formula & space group & system & theory & remark & result & expt. \\
\hline
Zr2Ta2Pt4SiGe3 & P1 & 2 + 2 superlattice & DFT-r2SCAN & - & formation energy per atom -0.81 eV/atom & - \\
YGe2 & I41/amd & - & mBEEF & - & average DOS within approximately ±0.4 eV of the Fermi level 0.347 states/eV per atom & - \\
BaSrAg4Pd2 & Amm2 & 1 + 1 superlattice & PET-OMAD-S (machine-learned potential) & - & formation energy per atom -0.25 eV/atom & - \\
Ga$_2$AlInSe$_2$S$_2$ & No. 156 & 2/2 superlattice & r²SCAN+D3(BJ) & - & mean atomic volume 24.3 Å^3/atom & - \\
Rh$_2$CoPt$_3$ & No. 65 & - & DFT-PBEsol & - & formation energy per atom -0.02 eV/atom & - \\
AlAs & P42/mnm & - & r²SCAN+D4 & - & mean atomic volume 23.7 Å^3/atom & AlAs (F-43m): volume 22.67 Å³/atom (diffraction) \\
Ca$_6$S$_5$ & No. 12 & - & PET-OMAD-S (machine-learned potential) & - & incompressibility 51 GPa & - \\
HfNbSi$_2$C$_4$ & No. 6 & 2/2 superlattice & DFT-r2SCAN & - & mean atomic volume 12.2 Å^3/atom & - \\
beta-RbCuC$_2$ & - & - & DFT-r2SCAN & doubtful & hole effective mass (harmonic mean over directions) 0.992 m0 & - \\
PdAu2Se & Cmcm & - & DFT-r2SCAN & - & mean atomic volume 18.5 Å^3/atom & - \\
Zr$_2$CuP$_2$ & No. 194 & - & SCAN+rVV10 & doubtful: it includes the strain energy of another functional's geometry & formation energy per atom -1.16 eV/atom & - \\
ZrPdGa & P63/mmc & - & DFT (LDA) & - & mean atomic volume 16.2 Å^3/atom & - \\
Po$_2$Bi$_2$S & - & 2D slab, bilayer, parallel stacking, Po over S & r²SCAN+D3(BJ) & - & bilayer binding energy 0.352 J/m2 & - \\
Ti$_3$V$_3$MoFe & No. 146 & 1/1 superlattice & DFT-PBEsol & - & formation energy per atom 0.00 eV/atom & - \\
Hg$_2$Cd$_2$S$_2$TeSe & No. 160 & 2/2 superlattice & MACE-MPA-0 (machine-learned potential) & - & mean atomic volume 30.2 Å^3/atom & - \\
FeMoCoPt & No. 129 & 1/1 superlattice & BEEF-vdW & - & net magnetization 1.00 μB/atom & - \\
SrCaVO$_3$ & No. 10 & 1/1 superlattice & HSE12s & not the ground state & net magnetization 0.50 μB/atom & - \\
Na$_2$Sr$_2$ZnHgBi$_2$ & No. 115 & 1/1 superlattice & PET-MAD-S 1.6 (machine-learned potential) & - & formation energy per atom -0.57 eV/atom & - \\
NbMoAs$_4$ & No. 10 & 1/1 superlattice & PBEsol+DMFT & - & maximum dynamically screened moment of a d shell in the paramagnetic state 0.136 μ_B; instantaneous d-shell moment (maximum over sites) 1.753 μ_B; quasiparticle mass renormalization 1.085 & - \\
AgInSeS & No. 166 & 2/2 superlattice & DFT-PBEsol & - & incompressibility 79 GPa & - \\
V$_2$SnSb & No. 47 & 1/1 superlattice & DFT-r2SCAN & - & mean atomic volume 19.5 Å^3/atom & - \\
LaZrCo$_2$Si$_2$ & No. 164 & - & MACE-MPA-0 (machine-learned potential) & - & formation energy per atom -0.69 eV/atom & - \\
Ti2ZnCdMg4 & P4/mmm & 1 + 1 superlattice & SevenNet-0 (machine-learned potential) & not the ground state & formation energy per atom 0.07 eV/atom & - \\
PdSn & Pnma & - & DFT-HSE06 & - & average DOS within approximately ±0.4 eV of the Fermi level 0.213 states/eV per atom & - \\